{"compound": "Mg2Mn(CN2)3", "space_group": "P63/mcm", "method": "r²SCAN", "cell volume per atom [Å3/atom]": 11.0}
{"compound": "CoNi3Be5", "space_group": "P-31m", "method": "r²SCAN", "cell volume per atom [Å3/atom]": 8.6}
{"compound": "K5(O2)Br3", "space_group": "Pcca", "method": "r2SCAN+rVV10", "cell volume per atom [Å3/atom]": 28.9}
{"compound": "trigonal Ti9Ge7", "space_group": "#149", "method": "GGA-PBEsol", "cell volume per atom [Å3/atom]": 15.7}
{"compound": "gamma-Cu3Sn", "space_group": "#225", "method": "r²SCAN", "cell volume per atom [Å3/atom]": 14.1, "experimental value": "Cu3Sn (Cmcm): volume = 14.29 Å³/atom (293 K, diffraction)"}
{"compound": "trigonal YInN2", "space_group": "#156", "method": "r²SCAN", "cell volume per atom [Å3/atom]": 15.3}
{"compound": "trigonal Zn4GeO6", "space_group": "#143", "method": "HSE", "cell volume per atom [Å3/atom]": 13.3}
{"compound": "trigonal IrS2", "space_group": "#164", "method": "rev-vdW-DF2", "cell volume per atom [Å3/atom]": 17.2, "experimental value": "IrS2 (Pnma): volume = 16.54 Å³/atom (diffraction)"}
{"compound": "orthorhombic W14O37N", "space_group": "#47", "system": "nonmagnetic calculation", "method": "r²SCAN", "cell volume per atom [Å3/atom]": 13.5}
{"compound": "tetragonal Li2CaYPd2SnSb", "space_group": "#115", "method": "r2SCAN+rVV10", "cell volume per atom [Å3/atom]": 18.9}
{"compound": "hexagonal Nb2Mo2SiC3", "space_group": "#194", "method": "r²SCAN", "cell volume per atom [Å3/atom]": 12.1}
{"compound": "Hf3Te4", "space_group": "P63/m", "method": "r2SCAN+rVV10", "cell volume per atom [Å3/atom]": 28.8}
{"compound": "CuBeAlO3", "space_group": "R3m", "method": "r²SCAN", "cell volume per atom [Å3/atom]": 8.8}
{"compound": "triclinic Sr4Bi3SbO12", "space_group": "#2", "method": "r²SCAN", "cell volume per atom [Å3/atom]": 15.1}
{"compound": "monoclinic ordered PtSe0.25S0.75", "space_group": "#3", "method": "r²SCAN", "cell volume per atom [Å3/atom]": 17.9}
{"compound": "hexagonal HfCo3B2", "space_group": "#191", "method": "r²SCAN", "cell volume per atom [Å3/atom]": 10.0, "experimental value": "volume = 10.27 Å³/atom (diffraction)"}
{"compound": "monoclinic Tl2MgGeSe4", "space_group": "#15", "method": "r2SCAN+rVV10", "cell volume per atom [Å3/atom]": 28.5}
{"compound": "triclinic Ca4CrV3O12", "space_group": "#2", "method": "r2SCAN+U", "cell volume per atom [Å3/atom]": 10.7}
{"compound": "monoclinic BiAuTe", "space_group": "#15", "method": "r2SCAN+rVV10", "cell volume per atom [Å3/atom]": 28.5}
{"compound": "CO2-III", "space_group": "#64", "method": "HSE06+D3", "cell volume per atom [Å3/atom]": 15.4, "experimental value": "CO2 (Pa-3): volume = 14.82 Å³/atom (150 K, diffraction)"}
{"compound": "rhombohedral Ti2Be2C3", "space_group": "#166", "method": "r²SCAN", "cell volume per atom [Å3/atom]": 8.7}
{"compound": "Cu3ZnScTe4", "space_group": "P-43m", "method": "r²SCAN", "cell volume per atom [Å3/atom]": 25.5}
{"compound": "hexagonal Zr4SiP3", "space_group": "#187", "method": "GGA-PBEsol", "cell volume per atom [Å3/atom]": 18.5}
{"compound": "cubic LiAuIn2", "space_group": "#225", "method": "r2SCAN+rVV10", "cell volume per atom [Å3/atom]": 19.1}
{"compound": "orthorhombic TiNi8Ga3", "space_group": "#71", "method": "r²SCAN", "cell volume per atom [Å3/atom]": 11.5}
{"compound": "Sc3Rh4Al", "space_group": "P4/mmm", "method": "r²SCAN", "cell volume per atom [Å3/atom]": 15.7}
{"compound": "orthorhombic VB2O5", "space_group": "#38", "method": "r2SCAN+U", "cell volume per atom [Å3/atom]": 10.4}
{"compound": "chalcopyrite MgSnP2", "method": "r2SCAN+rVV10", "cell volume per atom [Å3/atom]": 24.8}
{"compound": "normal spinel Mg2SnO4", "method": "HSE", "cell volume per atom [Å3/atom]": 11.2}
{"compound": "Y2Te3", "space_group": "P2/m", "method": "rev-vdW-DF2", "cell volume per atom [Å3/atom]": 34.3}
{"compound": "monoclinic Hg2MoO4", "space_group": "#15", "method": "HSE", "cell volume per atom [Å3/atom]": 18.0}
{"compound": "tetragonal Zn2GeSiN4", "space_group": "#82", "method": "HSE", "cell volume per atom [Å3/atom]": 10.8}